Calculated properties

| Compound | Symmetry | System | Functional | Remark | Result | lab value |
|---|---|---|---|---|---|---|
| Pb$_3$Zr$_2$SnO$_9$ | Amm2 | - | SevenNet-l3i5 (machine-learned potential) | - | lowest zone-centre optic mode frequency (negative when imaginary) -62.61 cm^-1 | - |
| osbornite (titanium nitride) | - | ε_[110] = +0.5%, uniaxial | PET-OMAD-S (machine-learned potential) | - | lowest zone-centre optic mode frequency (negative when imaginary) 530.3 cm^-1 | - |
| ordered SnS$_{0.5}$Se$_{0.5}$ | - | two-dimensional structure, cell parameters taken from Ge$_2$SSe | PBEsol | - | average nearest-neighbor distance ⟨d$_{NN}$⟩ 2.652 Å; thickness t measured between outermost atomic centres 3.306 Å; mean first-shell distance ⟨R⟩ for the Sn site 2.775 Å | - |
| Ti4WC5 | R-3m | +1% uniaxial strain along [0001] | rev-vdW-DF2 | - | D(E) averaged from about 0.2 eV below to about 0.2 eV above E$_F$ 0.236 states/eV per atom | - |
| ordered W$_{0.5}$Mo$_{0.5}$Se$_2$ | P$\bar{6}$m2 | under biaxial strain of +3.6% in the (0001) plane | PBE+D3(BJ) | - | lattice parameter a 3.397 Å; lattice constant c 12.59 Å; crystallographic density D$_x$ 7.863 g/cc; average nearest-neighbor distance ⟨d$_{NN}$⟩ 2.557 Å; shortest W–X distance (X in the first shell) 2.560 Å; longest W–neighbour distance in the first coordination sphere 2.560 Å | - |
| HfSnP2Cl2 | Pm | - | PBEsol | doubtful: it includes the strain energy of another functional's geometry | E$_{form}$ -0.81 eV/atom | - |
| HfTiMoS6 | - | sheet, on the lattice of HfSnMoS6 | r2SCAN | - | magnetization M 0.22 μB per atom | - |
| antifluorite magnesium plumbide | - | - | r²SCAN+D3(BJ) | - | calculated energy gap 0.16 eV | - |
| BaSnO$_3$ (barium stannate) | R32 | - | HSE06@PBE | - | calculated minimum direct energy gap 2.816 eV | BaSnO3 (cubic perovskite, Pm-3m): smallest direct gap 3.57 eV (single crystal, 300 K, STEM-EELS) |
| gaspéite (nickel carbonate) | - | - | LDA+U | - | harmonic mean of the directional hole effective masses 2.551 m_e; largest local magnetic moment (spin contribution) 1.698 Bohr magnetons | ordered moment 1.9 μB (for Ni, at 4.5 K, by neutron diffraction, on a powder) |
| WTe$_2$ (tungsten ditelluride) | - | two-dimensional structure | PBE0@PBE | - | calculated energy gap 2.41 eV | - |
| LiCaGaAs$_2$ | P3m1 | under biaxial strain of -1.2% in the (0001) plane | PBE+D3 | without LO-TO splitting | ω$_{max}$(Γ) 387 cm^-1 | - |